{"compound": "Ta2O5(010)", "space_group": "Cmmm, no. 65", "system": "13.1 Å slab", "method": "DFT-PBE", "electron affinity χ [eV]": 4.61, "expt.": "Ta2O5 (phase not stated): electron affinity 3.3 eV"}
{"compound": "AlGaIn2N4", "space_group": "I-4, no. 82", "system": "neutral Al_In defect (site 2 of 2), 32-atom simulation cell", "method": "HSE06@PBE", "theoretical maximum gap around the Fermi energy [eV]": 2.150, "theoretical HOMO-LUMO energy gap ΔE_HL [eV]": 2.150}
{"compound": "wurtzite AlAs", "space_group": "P63mc, no. 186", "system": "neutral Al_As defect, 72-atom supercell, Al-rich conditions", "method": "DFT-PBEsol", "E_form [eV]": 2.76}
{"compound": "Ga3Au2Pt", "space_group": "C2, no. 5", "method": "DFT-r2SCAN", "remark": "doubtful: the k-mesh, or the interpolation on it, may be too coarse", "electronic density of states near the Fermi level (within about 0.4 eV) [states/eV per atom]": 0.261}
{"compound": "MoWS4", "space_group": "P-6m2, no. 187", "system": "at a (0001) biaxial strain of -3%", "method": "PBE+D3(BJ)", "cell length a [Å]": 3.056, "c-axis lattice parameter [Å]": 12.22}
{"compound": "BaSi2(11-20)", "space_group": "P6/mmm, no. 191", "system": "8.2 Å slab", "method": "SevenNet-0 (machine-learned potential)", "surface energy [J/m2]": 0.30}
{"compound": "Cu4YLi", "space_group": "F-43m, no. 216", "system": "Fe_Cu defect, 1 of 16 replaced", "method": "MACE-MPA-0 (machine-learned potential)", "substitution energy E_sub [eV]": 0.69}
{"compound": "Pb2SeTe", "space_group": "R-3m, no. 166", "method": "HSEsol", "theoretical maximum gap around the Fermi energy [eV]": 0.965, "theoretical HOMO-LUMO energy gap ΔE_HL [eV]": 0.965, "expt.": "PbSe0.5Te0.5 (alloy, Fm-3m): band gap 0.3 eV (300 K, optical gap)"}